When AgLiS (F4̄3m, No. 216) is calculated with LDA (remark: without LO-TO splitting), the maximum zone-center phonon frequency (no LO-TO splitting) is 282 cm⁻¹. We ran MACE-MPA-0+D3(BJ) (machine-learned potential) on Ti₂ZrPb₃O₉ (Pm, No. 6) (+3.6% biaxial strain parallel to (001)) and found that its average volume per atom is 14.3 Å³ per atom. We ran PET-OMAD-S+D3(BJ) (machine-learned potential) on AlIn3N4 (Cm) (-2.25% biaxial strain in the (010) plane, other dimensions held) and found that its strain-induced change in total energy is 16.22 meV per atom and its mean in-plane stress (negative in compression) is -8.677 GPa. When rock-salt SnSe (Fm-3m) is calculated with PBE, the average volume per atom is 28.5 Å³ per atom. In the lab, it shows a volume of 27.27 Å³/atom (diffraction). When Bi₂La (Cmce, No. 64) is calculated with PBEsol, the enthalpy of formation is -0.75 eV/atom. We ran r²SCAN on MgPbSSe (Pmm2, No. 25) and found that its average volume per atom is 30.4 Å³ per atom. We ran revPBE on GeSiO₄ (Cc, No. 9) (-0.8% biaxial strain parallel to (001)) and found that its electron effective mass is 0.74 m_0. When In₂SeS (P6₃mc, No. 186) is calculated with PET-MAD-S 1.6+D3(BJ) (machine-learned potential), the minimum optical phonon frequency ω_min at the Γ point (imaginary modes negative) is 19.85 cm⁻¹. When tungstenite (tungsten disulfide) (P6₃/mmc, No. 194) (external pressure of 1 GPa) is calculated with LDA, the theoretical bandgap is 0.84 eV. When WS2 (2H, P63/mmc) at ambient pressure is measured, the band gap is 1.35 eV. When MoHfTi₂C₄ (C2/m, No. 12) (uniaxial strain ∥ [010]: -2.4%) is calculated with r²SCAN, the a-axis lattice constant is 10.40 Å, the b-axis length is 3.047 Å, the lattice constant c is 5.429 Å, the volumetric mass density is 8.202 g/cc, the average nearest-neighbor distance ⟨dNN⟩ is 2.174 Å and the d_min(Hf–first shell) is 2.232 Å. We ran PBEsol on Ag₆AsPS₆ (R3, No. 146) (uniaxial strain ∥ [0001]: -1.2%) and found that its average volume per atom is 20.2 Å³ per atom. We ran r²SCAN on MoSiC₂ (Amm2, No. 38) (ordered Pm structure with 67% unlike-atom pairs) and found that its density of states N(E) averaged over approximately EF ± 0.4 eV is 0.636 states/eV per atom and its ΔE relative to the R3m configuration is 145.9 meV per atom. When VNiZn (Imm2) is calculated with PBEsol, the theoretical bandgap is 0.00 eV. We ran PBE on potassium tetrabromoplatinate(II) (P4/mmm, No. 123) (+2.4% biaxial strain in (001), no Poisson relaxation) and found that its strain-induced change in total energy is 3.023 meV per atom and its mean in-plane stress (negative in compression) is 0.572 GPa. We ran PBE+D3(BJ) on TiMoSe4 (Pmma) (at 2 GPa) and found that its longest Ti bond length in the first coordination shell is 2.573 Å and its relative change in volume ΔV/V0 is -3.528 %. When silicon carbide (Cm, No. 8) is calculated with MEAM (force field), the average volume per atom is 10.7 Å³ per atom. As measured, SiC (R3m) has a volume of 10.33 Å³/atom (diffraction).